With PET-OMat-S (machine-learned potential), we obtain for Cd$_{2}$Zn$_{3}$S$_{4}$Se [Imm2] a V/N of 23.1 Å³/atom. With PET-OMat-S (machine-learned potential), we obtain for NiAuAgIn$_{2}$ [P3m1] a V/N of 19.6 Å³/atom. With DFT-PBEsol, we obtain for InAlGa2As2Sb2 [Cm] a V/N of 27.0 Å³/atom. With DFT-HSE06, we obtain for Ca$_{4}$H$_{7}$F [P-43m] a V/N of 13.4 Å³/atom. With DFT-r2SCAN, we obtain for Ta$_{2}$Pd$_{18}$InGa$_{3}$ [I4/mmm] a V/N of 15.1 Å³/atom. Calculations on LaAl2Sn2 [Fmmm] with DFT-HSE06 yield a V/N of 25.1 Å³/atom. Calculations on BaGe$_{7}$As$_{12}$ [R-3] with DFT-PBEsol yield a V/N of 23.7 Å³/atom. With GFN1-xTB (tight binding), we obtain for AlGa$_{2}$PAs$_{2}$ [C2/m] a V/N of 18.3 Å³/atom. Calculations on Rb2Cu2HfTe4 [C2/m] with DFT-r2SCAN yield a V/N of 29.9 Å³/atom. Calculations on SrPd$_{3}$Ag$_{2}$ [P6/mmm] with DFT-r2SCAN yield a V/N of 19.7 Å³/atom. With DFT-r2SCAN, we obtain for IrRuO$_{4}$ [P2$_{1}$/c] a V/N of 9.6 Å³/atom. Calculations on CaPbTe$_{2}$ [P4/mmm] with DFT-PBEsol yield a V/N of 32.6 Å³/atom. Calculations on Ti$_{2}$CoNiPt$_{4}$Al$_{4}$ [Cm] with DFT-r2SCAN yield a V/N of 14.1 Å³/atom. Calculations on Cs$_{2}$MgCrH$_{6}$ [P-3m1] with SCAN+rVV10 yield a V/N of 17.0 Å³/atom. Calculations on Ag4AlInGa2S8 [No. 12] with PET-OMAD-S (machine-learned potential) yield a V/N of 20.7 Å³/atom. With DFT-r2SCAN, we obtain for MoZn$_{3}$ [P6$_{3}$/mmc] a V/N of 14.0 Å³/atom. With r2SCAN+rVV10, we obtain for ordered SnSe$_{0.5}$S$_{0.5}$ [Pm] a V/N of 25.5 Å³/atom. Calculations on B11 TiAg [P4/nmm] with MACE-MPA-0 (machine-learned potential) yield a V/N of 17.6 Å³/atom. In experiments on TiAg (P4/mmm), the volume is 17.17 Å³/atom (diffraction). With DFT-r2SCAN, we obtain for CaTiSeO6 [P312] a V/N of 12.1 Å³/atom. With DFT-PBEsol, we obtain for Mg$_{2}$CdSe$_{3}$ [Cc] a V/N of 26.8 Å³/atom. Calculations on BaSrBi$_{2}$Cu$_{2}$S$_{6}$ [Amm2] with DFT-PBEsol yield a V/N of 22.6 Å³/atom. Calculations on Mg$_{5}$Zr$_{2}$Ta$_{2}$ [Immm] with SG4 yield a V/N of 21.0 Å³/atom. With rVV10, we obtain for Cu2ZrS3 [P21/m] a V/N of 19.7 Å³/atom. Calculations on Ba$_{6}$NO$_{3}$F$_{2}$ [C2/m] with SevenNet-0 (machine-learned potential) yield a V/N of 23.3 Å³/atom.